DFT results

PBE+D3(BJ) gives Mg₂Cd₃O₅ in No. 119 an E_f of -1.56 eV per atom.
PET-MAD-S 1.6 (machine-learned potential) gives CdZnW₂O₈ in No. 3 (-0.8% (100) biaxial strain) a strain energy per atom of 0.944 meV/atom and a mean in-plane stress σ∥ (positive = tensile) of -1.627 GPa.
PET-OMat-S (machine-learned potential) predicts that In₂Al₂GaAs₅ in No. 5 has a volume of 25.8 A^3/atom.
DFT-PBE predicts that MoPb2 in P6422 (-0.75% uniaxial strain along [1-100]) has a strain energy per atom of 0.347 meV/atom and a uniaxial stress (tension positive) of -0.669 GPa.
DFT-PBEsol gives RuTe2 in Pa-3 a volume of 21.8 A^3/atom. Measurements on it find a volume of 21.75 Å³/atom (diffraction).
DFT-PBE predicts that CaAl₂ZrO₆ in No. 123 (remark: doubtful: it includes the strain energy of another functional's geometry) has an E_f of -2.93 eV per atom.
DFT-PBE predicts that BiFe₂AlO₆ in No. 146 (-2.4% biaxial strain in (0001), no Poisson relaxation) has a nearest-neighbor distance averaged over all atoms of 1.954 Å, a shortest center-to-vertex distance in the Al coordination polyhedron of 1.926 Å and a longest center-to-vertex distance in the Al coordination polyhedron of 1.938 Å.
DFT-PBEsol predicts that YAlN₂ in No. 123 has a harmonic average of the effective mass of holes over crystal directions of 0.221 m_e, a Hill-averaged shear modulus GH of 139.5 GPa, a Young's modulus E in the Hill approximation of 334.9 GPa, an elastic stiffness constant C11 of 376.4 GPa and an elastic stiffness constant C12 of 76.60 GPa.
vdW-DF-C09 predicts that LaScB2O6 in R-3 (+0.75% uniaxial strain along [11-20]) has a calculated Eg^dir of 4.769 eV.
B3PW91 predicts that SiGe3 in P-6m2 (+1% uniaxial strain along [1-100]) has a calculated Eg^dir of 1.239 eV.
GW (G₀W₀@PBE) gives Mg₂ZnO₃ in No. 164 (-3% axial strain in the [0001] direction) a calculated band gap of 5.24 eV.
WC predicts that NiPd in No. 166 has a magnetic moment per atom of 0.54 μB/atom.
PBE0@PBE predicts that InB₂AlN₄ in No. 156 has a calculated Eg^dir of 2.784 eV.
DFT-r2SCAN predicts that WMoS₃Se in No. 156 (remark: doubtful: it includes the strain energy of another functional's geometry) has an E_f of -0.86 eV per atom.
DFT-r2SCAN predicts that MoP in No. 194 (+3% (101̄0) biaxial strain) has a N(E) within ~0.2 eV of EF of 0.417 states/eV per atom.
PBE0@PBE predicts that AuAg₂I₃ in No. 63 has a calculated band gap of 1.94 eV.
HSE06@PBE predicts that Sr₂SCl₂ in No. 72 has a calculated Eg^dir of 4.172 eV.
RPBE gives CoRuSn4 in P4/mmm a volume of 21.6 A^3/atom.
DFT-PBEsol predicts that Ag₃AuCu₂Sn₂ in No. 38 (-2.25% (001) biaxial strain) has a N(E) within ~0.2 eV of EF of 0.260 states/eV per atom and a mean in-plane stress σ∥ (positive = tensile) of -2.586 GPa.
DFT-PBEsol gives HfSi3N4 in P4/mmm a N(E) within ~0.2 eV of EF of 0.363 states/eV per atom.
DFT-PBE predicts that CsCl-type ScAg has an elastic stiffness constant C44 of 43.20 GPa, a Poisson's ratio from the Hill-averaged bulk and shear moduli of 0.345, a longitudinal sound speed in the polycrystalline material of 4.364 km s⁻¹, a polycrystalline transverse sound velocity of 2.125 km s⁻¹ and a Debye characteristic temperature from elastic data of 260.5 K.
DFT-r2SCAN gives rock-salt VH in No. 225 a N(E) within ~0.2 eV of EF of 0.765 states/eV per atom and a Fermi-surface average of vF of 2.874 10⁵ m/s.
DFT-PBEsol predicts that BaSrO₂ in No. 166 (-3.6% (112̄0) biaxial strain) has a calculated Eg^dir of 2.183 eV.
HSE06@PBE gives rutile SnO₂ a calculated Eg^dir of 2.749 eV. As measured, it has a band gap of 3.6 eV (n-type).